Calculated properties

Q: What does PBE+D3(BJ) give for tetragonal tin monoxide (+1.6% (100) biaxial strain, out-of-plane dimension fixed)?
A: The computed bandgap is 0.19 eV.
Experiment gives unstrained SnO (P4/nmm) a band gap of 0.7 eV.

Task: estimate the DFT-r2SCAN result for TlScSe2 (R-3m).
Answer: computed bandgap 0.92 eV

Q: What does PBE0 give for Sr₂GeMnO₆ (P3̄m1) (in the unit cell of Sr₂PbMnO₆)?
A: The computed bandgap is 3.49 eV.

Task: estimate the HSE06@PBE result for TlF (F-43m).
Answer: computed bandgap 4.26 eV

Q: What does DFT-r2SCAN give for ordered Hf₀.₅Zr₀.₅C (R3̄m) (under +1.5% shear between [11̄00] and [0001])?
A: The computed bandgap is 0.00 eV.

Q: What does r2SCAN+D3(BJ)-ATM give for rock-salt MgSe (Fm-3m)?
A: The computed bandgap is 2.51 eV.
In experiments on MgSe (zincblende, F-43m), the band gap is 4.0 eV.

Q: What does DFT (LDA) give for VNbCN (Pmm2)?
A: The computed bandgap is 0.00 eV.

Task: estimate the DFT-HSE06 result for germanium (P4₃2₁2).
Answer: computed bandgap 1.02 eV

Q: What does DFT-PBE give for ordered Sn₀.₂Si₀.₈C (R3m) (under biaxial strain of +2.4% in the (101̄0) plane)?
A: The computed bandgap is 0.83 eV.

Task: estimate the DFT-PBE result for Sn3C (R3m).
Answer: computed bandgap 0.00 eV

Task: estimate the DFT-PBEsol result for SnGeSi2O8 (Cmm2).
Answer: computed bandgap 2.39 eV

Q: What does GW (G0W0@PBEsol) give for ideal beta-cristobalite germania (Fd3̄m)?
A: The computed bandgap is 6.09 eV.
As measured, GeO2 (rutile, P42/mnm) has a band gap of 4.68 eV (10 K, optical absorption).

Task: estimate the GW (G0W0@LDA) result for ordered W₀.₅Mo₀.₅Se₂ (P6̄m2) (+1.6% (0001) biaxial strain, out-of-plane dimension fixed).
Answer: computed bandgap 1.23 eV
As measured, W0.5Mo0.5Se2 (monolayer, P63/mmc) has an optical gap of 1.57 eV (monolayer, 300 K, photoluminescence).

Task: estimate the DFT-PBE result for ordered Sc₀.₈In₀.₂N (R3̄m).
Answer: computed bandgap 0.45 eV

Task: estimate the DFT-r2SCAN result for ZnPtY₂ (P4/mmm) (+1% (001) biaxial strain, out-of-plane dimension fixed).
Answer: computed bandgap 0.00 eV

Q: What does HSE06@PBE give for GaInSSe (P3m1)?
A: The computed bandgap is 1.21 eV.

Task: estimate the DFT-PBE result for Sr2HfZrO6 (P4/mbm).
Answer: computed bandgap 3.88 eV

Q: What does LAK give for Mn₂LiNaSe₄ (Pm)?
A: The computed bandgap is 0.00 eV.

Task: estimate the HSE06@PBE result for Ge2SiN4 (Imma) (-2% biaxial strain in the (001) plane).
Answer: computed bandgap 3.38 eV

Q: What does rev-vdW-DF2 give for OsMgO₃ (R3̄)?
A: The computed bandgap is 0.00 eV.

Task: estimate the DFT-HSE06 result for Al₃PAsSb (P3m1) (in the unit cell of Ga₃PAsSb).
Answer: computed bandgap 1.27 eV

Task: estimate the GW (G0W0@PBE) result for ordered InSe₀.₇₅S₀.₂₅ (P3m1).
Answer: computed bandgap 0.96 eV

Task: estimate the HSE06@PBE result for Sn₂GeSi₃N₈ (Pm).
Answer: computed bandgap 3.18 eV

Q: What does PBE+D3 give for Al₃Ga₂P₃As₂ (Cm) (under biaxial strain of -1.5% in the (100) plane)?
A: The computed bandgap is 1.32 eV.